Calculated properties

crystal & space group & system & measured & theory & remark & result \\
\hline
NiBN₂ & P6̄m2, hexagonal & cell parameters taken from FeBN₂ & - & rev-vdW-DF2 & doubtful & mean carrier speed at the Fermi energy 3.530 10⁵ m/s \\
ordered W₀.₅Mo₀.₅S₂ & P6̄m2, hexagonal & (0001) biaxial strain, ε = +3% & unstrained W0.5Mo0.5S2 (alloy, P63/mmc): band gap = 1.4 eV (photoluminescence at ambient conditions) & GFN1-xTB (tight binding) & doubtful: it relaxed to a cell whose proportions differ from the given one's by over 8% & calculated VBM–CBM gap 0.39 eV \\
KCuMoN₂ & P4̄m2, tetragonal & under uniaxial strain of -1.5% in the [100] direction & - & SevenNet-l3i5 (machine-learned potential) & - & strain energy 0.485 meV/atom; stress along the uniaxial loading direction (positive for tension) -0.620 GPa \\
BaTiSe3 & Pm & on the lattice of BaTiS3 & - & PBE & doubtful & DOS within ~0.2 eV of E_F 0.214 states/eV per atom \\
BiNbO₄ & Cmmm, orthorhombic & - & - & PBE & - & harmonic mean of the directional hole effective masses 0.372 m_0; Voigt–Reuss–Hill shear modulus 53.80 GPa; Young's modulus (Voigt–Reuss–Hill average) 143.9 GPa; Poisson's ratio (Hill) 0.337; polycrystalline longitudinal sound velocity 5.629 km/s \\
ordered Cd₀.₅Hg₀.₅Te & P4̄m2, tetragonal & - & - & PBE+D3 & - & calculated VBM–CBM gap 0.18 eV \\
IrCoCu2Al4 & Cmm2 & - & - & MACE-MPA-0 (machine-learned potential) & - & Voigt–Reuss–Hill shear modulus 90.19 GPa; Young's modulus (Voigt–Reuss–Hill average) 230.4 GPa \\
InTaS2Se2 & Pm & - & - & r2SCAN+D3(BJ) & - & formation energy from the elements -0.82 eV per atom \\
cubic Rb₂AgSbCl₆ & - & (111) biaxial strain, ε = -2.4% & - & LDA & - & atomic volume 27.2 Å^3/atom \\
In₂AlPSb₂ & Imm2, orthorhombic & - & - & r2SCAN+rVV10 & - & average electron effective mass 0.07 m_0 \\
AlB₇P₈ & P6̄m2, hexagonal & - & - & rev-vdW-DF2 & - & harmonic mean of the directional hole effective masses 0.463 m_0 \\
BiMoN₃ & P4mm, tetragonal & - & - & PET-OMat-S (machine-learned potential) & without LO-TO splitting & top zone-centre optical mode 915 cm^-1 \\
RuPtPd₂Si₄ & Pm, monoclinic & - & - & BLYP & - & DOS within ~0.2 eV of E_F 0.408 states/eV per atom \\
ordered Sn₀.₂₅Ge₀.₂₅Si₀.₅O₂ & Cmm2, orthorhombic & - & - & LDA & doubtful: it includes the strain energy of another functional's geometry & formation energy from the elements -2.39 eV per atom \\
InS & C2/m & +1% biaxial strain in the (010) plane & unstrained InS (Pnnm): volume = 23.29 Å³/atom (diffraction) & LDA & - & atomic volume 22.4 Å^3/atom \\
GeSi₁₁ & P4̄m2, tetragonal & (001) biaxial strain, ε = +1.2% & - & revPBE & - & harmonic mean of the directional hole effective masses 0.199 m_0; strain energy 2.963 meV/atom; average in-plane stress (σ_xx + σ_yy)/2 (tensile > 0) 1.864 GPa \\
hexagonal ZnS & - & (0001) biaxial strain, ε = +1.2% & unstrained ZnS (P63mc): volume = 19.81 Å³/atom (diffraction) & PBE & - & atomic volume 20.6 Å^3/atom \\
InSc₃O₆ & Cm, monoclinic & - & - & SevenNet-l3i5 (machine-learned potential) & - & formation energy from the elements -2.98 eV per atom \\
Pb3Zr2TiO9 & Pm & -2% biaxial strain in the (001) plane & - & PBEsol & - & largest O–ligand distance in the first coordination shell 2.306 Å; out-of-plane strain ε_⊥ for the (001) orientation 2.922 % \\
Ag & R-3m & - & Ag (Fm-3m): density = 10490 kg/m³, or 10.49 g/cm³ (>99% pure) & r2SCAN & - & a-axis lattice constant 2.909 Å; length of lattice vector c 21.30 Å; ρ 10.32 g cm⁻³; average distance from each atom to its closest neighbor 2.901 Å; shortest bond length from Ag to its first coordination sphere 2.901 Å; largest Ag–ligand distance in the first coordination shell 2.909 Å \\
Ga2AlP3 & P3m1 & -1.2% uniaxial strain along [1-100] & - & GFN1-xTB (tight binding) & - & strain energy 0.979 meV/atom; stress along the uniaxial loading direction (positive for tension) -1.195 GPa \\
Pt₂Al₃ & P3̄m1, trigonal & - & - & r2SCAN & without LO-TO splitting & top zone-centre optical mode 360 cm^-1 \\
ordered ScGe₀.₅Si₀.₅ & Amm2, orthorhombic & (001) biaxial strain, ε = +1% & - & PBE & - & DOS within ~0.2 eV of E_F 0.514 states/eV per atom; mean carrier speed at the Fermi energy 4.362 10⁵ m/s; strain energy 2.773 meV/atom; average in-plane stress (σ_xx + σ_yy)/2 (tensile > 0) 2.306 GPa \\
In4Al2P3Sb3 & P3m1 & - & - & MACE-MPA-0 (machine-learned potential) & - & lowest q = 0 optical phonon frequency ν_opt (minus sign if imaginary) 25.86 cm^-1 \\